First-principles data

CdZnSiO4 [Cm], Sb substituting for Zn (3-fold site), 1 in 4
functional: GGA-PBEsol
substitution energy: 1.66 eV

Rb<sub>6</sub>Ag<sub>3</sub>Cr<sub>3</sub>Se<sub>2</sub>Cl<sub>16</sub> [P1], middle one of the dopant pairs
functional: HISS
remark: doubtful: the run may have ended in a false, metastable or unconverged electronic or spin state
computed widest gap near the Fermi level: 1.379 eV
computed gap between filled and empty levels: 1.379 eV
net spin moment of the cell: 9 μB

CoNi<sub>2</sub>Au<sub>3</sub>Sn<sub>6</sub> [C2/m], (100) facet, 19.0 Å thin film
functional: HSE
density of states within about 0.2 eV of the Fermi level: 0.420 states/eV per atom

Ni2Al2Se5 [P-3m1]
functional: r²SCAN+rVV10
remark: not the ground state; doubtful
energy of formation: -0.61 eV per atom

VHf<sub>2</sub>S<sub>6</sub> [P-31m]
functional: PET-OMat-S (machine-learned potential)
remark: doubtful: it includes the strain energy of another functional's geometry
energy of formation: -1.28 eV per atom

MnIr<sub>2</sub>Co [I-4m2]
functional: GGA-PBEsol
energy of formation: -0.09 eV per atom

magnesium aluminate [I4<sub>1</sub>/amd], substitutional Cr impurity at the Al site (CrAl), 1 out of 8
functional: N12
computed widest gap near the Fermi level: 2.350 eV
computed gap between filled and empty levels: 2.350 eV

NiPtTe<sub>10</sub> [C2/m]
functional: N12
density of states within about 0.4 eV of the Fermi level: 0.436 states/eV per atom

Mo<sub>5</sub>Ir<sub>4</sub>Rh [P4/mmm]
functional: r²SCAN
density of states within about 0.4 eV of the Fermi level: 0.575 states/eV per atom

VB<sub>2</sub>F<sub>8</sub> [C2/m], substitutional O impurity at the F site (O<sub>F</sub>) (site 3 of 3), 12.5% O substitution
functional: rMS-RPBEl
net spin moment of the cell: 2 μB
largest spin moment on one atom: 1.946 μB

Y<sub>4</sub>Zr<sub>3</sub>O<sub>12</sub> [P-1], substitutional Hf impurity at the Zr site (HfZr) (site 2 of 2), 1 out of 6
functional: HSE
lattice constant a: 6.295 Å
lattice constant b: 6.351 Å
lattice constant c: 6.547 Å
mean distance from the doped site to its 6 nearest neighbours: 2.106 Å
change in volume per atom: -0.060 %

Ru6Ta5MoNi4 [Fmm2]
functional: MACE-MPA-0 (machine-learned potential)
volume: 14.3 Å³ per atom

zinc silicate [I-42d]
functional: DFT-LDA
remark: doubtful: it includes the strain energy of another functional's geometry
energy of formation: -2.29 eV per atom
experimental value: Zn2SiO4 (R-3): formation enthalpy -1636.7 kJ/mol (298 K)

Ti<sub>2</sub>Nb<sub>2</sub>CN<sub>3</sub> [P4/mmm], (110) facet, 4.3 Å thin film
functional: MACE-MPA-0 (machine-learned potential)
surface energy: 1.52 J/m²

L12 CrPt<sub>3</sub> [Pm-3m], substitutional Pd impurity at the Cr site (PdCr), 25% Pd substitution
functional: HSE
density of states within about 0.4 eV of the Fermi level: 0.718 states/eV per atom
spin polarisation near the Fermi level: 21.42 %
net spin moment of the cell: 13.23 μB
largest spin moment on one atom: 3.412 μB

Ni<sub>8</sub>InSn<sub>2</sub> [Immm]
functional: PET-OMat-S (machine-learned potential)
shear modulus (Hill average): 45.46 GPa
Young's modulus (Hill average): 123.5 GPa
Poisson's ratio (Hill average): 0.358
longitudinal speed of sound in a polycrystal: 4.788 km/s
transverse speed of sound in a polycrystal: 2.250 km/s
elastic Debye temperature: 314.2 K

Pt<sub>5</sub>Zn<sub>2</sub>Al [Pbam], (100) facet, 10.8 Å thin film
functional: r²SCAN
mean distance to the nearest neighbour: 2.556 Å
distance between the film's outermost nuclei: 9.750 Å
shortest distance between two atoms: 2.456 Å

trigonal LaYZn₂In₂(11-20) slab [#164], 9.3 Å thick film
functional: r²SCAN
density of states within about 0.2 eV of the Fermi level: 0.680 states/eV per atom

rhombohedral double perovskite Ba<sub>2</sub>BiTaO<sub>6</sub>, substitutional Rb impurity at the Ba site (RbBa), 1 out of 6
functional: HSE
computed widest gap near the Fermi level: 3.036 eV
computed gap between filled and empty levels: 0.478 eV
largest spin moment on one atom: 0.170 μB
experimental value: Ba2BiTaO6 (R-3): band gap 3.2 eV (film, 40 nm, optical absorption)

Re<sub>3</sub>CdGe<sub>2</sub> [P6/mmm]
functional: HISS
volume: 17.6 Å³ per atom

BaTiO3 [C2/c], (110) surface, 15.1 Å film
functional: optPBE-vdW
ionization potential: 5.62 eV

lead(II) oxide [I4/m], neutral O vacancy (VO), simulation box of 24 atoms
functional: HSE
computed widest gap near the Fermi level: 1.048 eV
computed gap between filled and empty levels: 0.922 eV
experimental value: undoped PbO (phase not stated): band gap 1.9 eV (298 K)

La<sub>9</sub>Al<sub>3</sub>O<sub>2</sub> [P-3m1], substitutional C impurity at the O site (CO), 1 out of 4
functional: HSE
density of states within about 0.4 eV of the Fermi level: 0.621 states/eV per atom

Zr2GaC [R3m], (11-20) surface, 8.2 Å film
functional: HISS
computed band gap: 0.00 eV

MgRuO4 [P21/c]
functional: SevenNet-l3i5 (machine-learned potential)
energy of formation: -1.38 eV per atom

Ti<sub>2</sub>Cr<sub>2</sub>C<sub>3</sub>N [R-3m], neutral Ti-on-Cr antisite defect (TiCr), simulation box of 32 atoms
functional: r²SCAN-L
density of states within about 0.4 eV of the Fermi level: 0.510 states/eV per atom

TiVC [I4<sub>1</sub>md], (110) facet, 8.5 Å thin film
functional: r²SCAN
mean distance to the nearest neighbour: 2.001 Å
distance between the film's outermost nuclei: 6.736 Å
shortest distance between two atoms: 1.942 Å

CuGaSi2O6 [R3], neutral Cu-on-Si antisite (site 1 of 2), 40-atom cell
functional: r²SCAN
net spin moment of the cell: 3 μB
largest spin moment on one atom: 0.664 μB

Hf2Nb2Zn [I4/mmm], (110) surface, 9.4 Å film
functional: HSEsol
remark: doubtful: it includes the strain energy of another functional's geometry
surface energy: 2.15 J/m²

PuMn<sub>2</sub>Si<sub>2</sub> [I4/mmm]
functional: CHGNet 0.3.0 (machine-learned potential)
volume: 14.8 Å³ per atom

BaAg<sub>2</sub>BSe<sub>4</sub> [I-42m], (100) facet, 6.8 Å thin film
functional: r²SCAN
work function: 5.23 eV

Fe<sub>2</sub>PtNi [I4/mmm]
functional: N12
density of states within about 0.4 eV of the Fermi level: 0.828 states/eV per atom
spin polarisation near the Fermi level: -30.79 %
largest spin moment on one atom: 2.620 μB